Task: estimate the r2SCAN, quasi-harmonic to first order result for RhAs2 (P21/c, #14).
Answer: αV/3 at room temperature (r2SCAN) 7.1 ×10⁻⁶ K⁻¹, mean αL (r²SCAN, 300–1000 K) 7.5 ×10⁻⁶ K⁻¹, r2SCAN-calculated mean Grüneisen constant at room temperature 1.40 and r2SCAN thermal pressure coefficient at room temperature 3.04 MPa/K

Task: estimate the r2SCAN, quasi-harmonic to first order result for Hf3Zr2Si4 (P21/c, #14).
Answer: αV/3 at room temperature (r2SCAN) 7.3 ×10⁻⁶ K⁻¹, mean αL (r²SCAN, 300–1000 K) 8.0 ×10⁻⁶ K⁻¹, r2SCAN-calculated mean Grüneisen constant at room temperature 1.54 and r2SCAN thermal pressure coefficient at room temperature 3.22 MPa/K

Q: What does r2SCAN, quasi-harmonic to first order give for Ti2MoCu (P4/mmm)?
A: The αV/3 at room temperature (r2SCAN) is 9.0 ×10⁻⁶ K⁻¹, the mean αL (r²SCAN, 300–1000 K) is 9.6 ×10⁻⁶ K⁻¹, the r2SCAN-calculated mean Grüneisen constant at room temperature is 1.53 and the r2SCAN thermal pressure coefficient at room temperature is 4.04 MPa/K.

Q: What does r2SCAN, quasi-harmonic to first order give for beta-Ga2O3?
A: The αV/3 at room temperature (r2SCAN) is 5.3 ×10⁻⁶ K⁻¹, the mean αL (r²SCAN, 300–1000 K) is 6.8 ×10⁻⁶ K⁻¹, the r2SCAN-calculated mean Grüneisen constant at room temperature is 0.98, the r2SCAN thermal pressure coefficient at room temperature is 2.82 MPa/K, the coefficient of thermal expansion αa in the a direction at room temperature calculated with r2SCAN is 4.0 ×10⁻⁶ K⁻¹ and the αb (300 K, r2SCAN) is 6.2 ×10⁻⁶ K⁻¹.
In the lab, it shows a linear thermal expansion coefficient of 3.65 10⁻⁶/K (295 K, powder X-ray diffraction) and a linear thermal expansion coefficient of 7 10⁻⁶/K.

Task: estimate the r2SCAN, quasi-harmonic to first order result for Nb3Al2N (P4132).
Answer: αV/3 at room temperature (r2SCAN) 6.69 ×10⁻⁶ K⁻¹, mean αL (r²SCAN, 300–1000 K) 7.6 ×10⁻⁶ K⁻¹, r2SCAN-calculated mean Grüneisen constant at room temperature 1.67 and r2SCAN thermal pressure coefficient at room temperature 4.08 MPa/K

Task: estimate the r2SCAN, quasi-harmonic to first order result for Ni4AlSi3 (R3, #146).
Answer: αV/3 at room temperature (r2SCAN) 11.7 ×10⁻⁶ K⁻¹, mean αL (r²SCAN, 300–1000 K) 12.8 ×10⁻⁶ K⁻¹, r2SCAN-calculated mean Grüneisen constant at room temperature 2.07 and r2SCAN thermal pressure coefficient at room temperature 6.71 MPa/K

Q: What does r2SCAN, quasi-harmonic to first order give for SrZn2O3 (Immm, #71)?
A: The αV/3 at room temperature (r2SCAN) is 13.7 ×10⁻⁶ K⁻¹, the r2SCAN-calculated mean Grüneisen constant at room temperature is 1.84, the r2SCAN thermal pressure coefficient at room temperature is 5.27 MPa/K, the coefficient of thermal expansion αa in the a direction at room temperature calculated with r2SCAN is 17.1 ×10⁻⁶ K⁻¹, the αb (300 K, r2SCAN) is 26.6 ×10⁻⁶ K⁻¹ and the axial thermal expansivity (1/c)(dc/dT) at room temperature from the r2SCAN meta-GGA is -2.5 ×10⁻⁶ K⁻¹.

Q: What does r2SCAN, quasi-harmonic to first order give for ordered Mo2Ga0.5Al0.5C (P-6m2, #187)?
A: The αV/3 at room temperature (r2SCAN) is 7.5 ×10⁻⁶ K⁻¹, the mean αL (r²SCAN, 300–1000 K) is 8.47 ×10⁻⁶ K⁻¹, the r2SCAN-calculated mean Grüneisen constant at room temperature is 1.68 and the r2SCAN thermal pressure coefficient at room temperature is 4.44 MPa/K.

Task: estimate the r2SCAN, quasi-harmonic to first order result for grossite (CaAl4O7).
Answer: αV/3 at room temperature (r2SCAN) 2.5 ×10⁻⁶ K⁻¹, mean αL (r²SCAN, 300–1000 K) 4.1 ×10⁻⁶ K⁻¹, r2SCAN-calculated mean Grüneisen constant at room temperature 0.41 and r2SCAN thermal pressure coefficient at room temperature 0.91 MPa/K
As measured, it has a linear thermal expansion coefficient of 5 10⁻⁶/K (273 to 1123 K).

Task: estimate the r2SCAN, quasi-harmonic to first order result for Ca2Zr3O8 (C2/m, #12).
Answer: αV/3 at room temperature (r2SCAN) 7.6 ×10⁻⁶ K⁻¹, mean αL (r²SCAN, 300–1000 K) 8.9 ×10⁻⁶ K⁻¹, r2SCAN-calculated mean Grüneisen constant at room temperature 1.16 and r2SCAN thermal pressure coefficient at room temperature 2.61 MPa/K

Q: What does r2SCAN, quasi-harmonic to first order give for Zr3Mn4Ge4 (Immm, #71)?
A: The αV/3 at room temperature (r2SCAN) is 10.9 ×10⁻⁶ K⁻¹, the mean αL (r²SCAN, 300–1000 K) is 11.4 ×10⁻⁶ K⁻¹, the r2SCAN-calculated mean Grüneisen constant at room temperature is 1.51 and the r2SCAN thermal pressure coefficient at room temperature is 3.53 MPa/K.

Task: estimate the r2SCAN, quasi-harmonic to first order result for AlB2-type YB2 (P6/mmm).
Answer: αV/3 at room temperature (r2SCAN) 6.7 ×10⁻⁶ K⁻¹, mean αL (r²SCAN, 300–1000 K) 8.4 ×10⁻⁶ K⁻¹, r2SCAN-calculated mean Grüneisen constant at room temperature 1.31 and r2SCAN thermal pressure coefficient at room temperature 3.26 MPa/K
When it is measured, the linear thermal expansion coefficient is 8.5 10⁻⁶/K (AlB2 type, along c, 293 to 873 K).

Q: What does r2SCAN, quasi-harmonic to first order give for TiTa3B8 (P6/mmm, #191)?
A: The αV/3 at room temperature (r2SCAN) is 6.3 ×10⁻⁶ K⁻¹, the mean αL (r²SCAN, 300–1000 K) is 8.01 ×10⁻⁶ K⁻¹, the r2SCAN-calculated mean Grüneisen constant at room temperature is 1.83 and the r2SCAN thermal pressure coefficient at room temperature is 5.47 MPa/K.

Q: What does r2SCAN, quasi-harmonic to first order give for TiNb2C3 (C2/m, #12)?
A: The αV/3 at room temperature (r2SCAN) is 6.3 ×10⁻⁶ K⁻¹, the mean αL (r²SCAN, 300–1000 K) is 7.57 ×10⁻⁶ K⁻¹, the r2SCAN-calculated mean Grüneisen constant at room temperature is 1.95 and the r2SCAN thermal pressure coefficient at room temperature is 5.44 MPa/K.

Task: estimate the r2SCAN, quasi-harmonic to first order result for Sc2NiGa8 (P4/mmm, #123).
Answer: αV/3 at room temperature (r2SCAN) 16.8 ×10⁻⁶ K⁻¹, mean αL (r²SCAN, 300–1000 K) 17.6 ×10⁻⁶ K⁻¹, r2SCAN-calculated mean Grüneisen constant at room temperature 1.86 and r2SCAN thermal pressure coefficient at room temperature 4.51 MPa/K

Task: estimate the r2SCAN, quasi-harmonic to first order result for Sc3CBi (Pm-3m, #221).
Answer: αV/3 at room temperature (r2SCAN) 10.41 ×10⁻⁶ K⁻¹, mean αL (r²SCAN, 300–1000 K) 11.5 ×10⁻⁶ K⁻¹, r2SCAN-calculated mean Grüneisen constant at room temperature 1.55 and r2SCAN thermal pressure coefficient at room temperature 3.03 MPa/K

Q: What does r2SCAN, quasi-harmonic to first order give for B20 RuSi?
A: The αV/3 at room temperature (r2SCAN) is 5.59 ×10⁻⁶ K⁻¹, the mean αL (r²SCAN, 300–1000 K) is 6.2 ×10⁻⁶ K⁻¹, the r2SCAN-calculated mean Grüneisen constant at room temperature is 1.34 and the r2SCAN thermal pressure coefficient at room temperature is 3.66 MPa/K.

Task: estimate the r2SCAN, quasi-harmonic to first order result for Gd2CI (P63/mmc, #194).
Answer: αV/3 at room temperature (r2SCAN) 13.4 ×10⁻⁶ K⁻¹, mean αL (r²SCAN, 300–1000 K) 14.0 ×10⁻⁶ K⁻¹, r2SCAN-calculated mean Grüneisen constant at room temperature 1.59 and r2SCAN thermal pressure coefficient at room temperature 2.60 MPa/K

Q: What does r2SCAN, quasi-harmonic to first order give for Cu4TiTe4 (I-42m, #121)?
A: The αV/3 at room temperature (r2SCAN) is 14.3 ×10⁻⁶ K⁻¹, the mean αL (r²SCAN, 300–1000 K) is 14.8 ×10⁻⁶ K⁻¹, the r2SCAN-calculated mean Grüneisen constant at room temperature is 1.44 and the r2SCAN thermal pressure coefficient at room temperature is 2.39 MPa/K.

Q: What does r2SCAN, quasi-harmonic to first order give for ZrO2 (Pca21)?
A: The αV/3 at room temperature (r2SCAN) is 7.1 ×10⁻⁶ K⁻¹, the mean αL (r²SCAN, 300–1000 K) is 8.4 ×10⁻⁶ K⁻¹, the r2SCAN-calculated mean Grüneisen constant at room temperature is 1.56, the r2SCAN thermal pressure coefficient at room temperature is 4.26 MPa/K, the coefficient of thermal expansion αa in the a direction at room temperature calculated with r2SCAN is 8.8 ×10⁻⁶ K⁻¹ and the αb (300 K, r2SCAN) is 5.8 ×10⁻⁶ K⁻¹.
Experimentally, ZrO2 (phase not stated) has a linear thermal expansion coefficient of 7.6 10⁻⁶/K (temperature range) and a linear thermal expansion coefficient of 8 10⁻⁶/K.

Q: What does r2SCAN, quasi-harmonic to first order give for GdNi3 (R-3m)?
A: The αV/3 at room temperature (r2SCAN) is 11.18 ×10⁻⁶ K⁻¹, the mean αL (r²SCAN, 300–1000 K) is 11.8 ×10⁻⁶ K⁻¹, the r2SCAN-calculated mean Grüneisen constant at room temperature is 1.63 and the r2SCAN thermal pressure coefficient at room temperature is 4.57 MPa/K.

Task: estimate the r2SCAN, quasi-harmonic to first order result for β-Sr2SiO4 (P21/c, #14).
Answer: αV/3 at room temperature (r2SCAN) 10.9 ×10⁻⁶ K⁻¹, mean αL (r²SCAN, 300–1000 K) 12.1 ×10⁻⁶ K⁻¹, r2SCAN-calculated mean Grüneisen constant at room temperature 1.32 and r2SCAN thermal pressure coefficient at room temperature 2.91 MPa/K

Q: What does r2SCAN, quasi-harmonic to first order give for beta-Sr2GeN2?
A: The αV/3 at room temperature (r2SCAN) is 13.1 ×10⁻⁶ K⁻¹, the mean αL (r²SCAN, 300–1000 K) is 13.97 ×10⁻⁶ K⁻¹, the r2SCAN-calculated mean Grüneisen constant at room temperature is 1.34 and the r2SCAN thermal pressure coefficient at room temperature is 2.55 MPa/K.

Q: What does r2SCAN, quasi-harmonic to first order give for Ca2RuO4 (P21/c, #14)?
A: The αV/3 at room temperature (r2SCAN) is 4.3 ×10⁻⁶ K⁻¹, the mean αL (r²SCAN, 300–1000 K) is 6.3 ×10⁻⁶ K⁻¹, the r2SCAN-calculated mean Grüneisen constant at room temperature is 0.62 and the r2SCAN thermal pressure coefficient at room temperature is 1.67 MPa/K.

Q: What does r2SCAN, quasi-harmonic to first order give for V8Ni (I4/mmm)?
A: The αV/3 at room temperature (r2SCAN) is 7.9 ×10⁻⁶ K⁻¹, the mean αL (r²SCAN, 300–1000 K) is 8.7 ×10⁻⁶ K⁻¹, the r2SCAN-calculated mean Grüneisen constant at room temperature is 1.54 and the r2SCAN thermal pressure coefficient at room temperature is 4.65 MPa/K.

Q: What does r2SCAN, quasi-harmonic to first order give for V6MnGa (Pm-3, #200)?
A: The αV/3 at room temperature (r2SCAN) is 8.08 ×10⁻⁶ K⁻¹, the mean αL (r²SCAN, 300–1000 K) is 8.7 ×10⁻⁶ K⁻¹, the r2SCAN-calculated mean Grüneisen constant at room temperature is 1.35 and the r2SCAN thermal pressure coefficient at room temperature is 3.92 MPa/K.

Task: estimate the r2SCAN, quasi-harmonic to first order result for Nd2Co2In (Cmmm, #65).
Answer: αV/3 at room temperature (r2SCAN) 11.71 ×10⁻⁶ K⁻¹, mean αL (r²SCAN, 300–1000 K) 12.0 ×10⁻⁶ K⁻¹, r2SCAN-calculated mean Grüneisen constant at room temperature 1.27 and r2SCAN thermal pressure coefficient at room temperature 2.26 MPa/K

Task: estimate the r2SCAN, quasi-harmonic to first order result for Sc4Ir2Pd (I4/mmm).
Answer: αV/3 at room temperature (r2SCAN) 8.3 ×10⁻⁶ K⁻¹, mean αL (r²SCAN, 300–1000 K) 8.6 ×10⁻⁶ K⁻¹, r2SCAN-calculated mean Grüneisen constant at room temperature 1.21 and r2SCAN thermal pressure coefficient at room temperature 2.60 MPa/K

Task: estimate the r2SCAN+rVV10, quasi-harmonic to first order result for Tm13In2 (C2/m, #12).
Answer: αV/3 at room temperature (r2SCAN) 9.5 ×10⁻⁶ K⁻¹, mean αL (r²SCAN, 300–1000 K) 9.8 ×10⁻⁶ K⁻¹, r2SCAN-calculated mean Grüneisen constant at room temperature 0.95 and r2SCAN thermal pressure coefficient at room temperature 1.42 MPa/K

Q: What does r2SCAN, quasi-harmonic to first order give for corundum-type Lu2S3?
A: The αV/3 at room temperature (r2SCAN) is 6.6 ×10⁻⁶ K⁻¹, the mean αL (r²SCAN, 300–1000 K) is 7.1 ×10⁻⁶ K⁻¹, the r2SCAN-calculated mean Grüneisen constant at room temperature is 0.99 and the r2SCAN thermal pressure coefficient at room temperature is 1.60 MPa/K.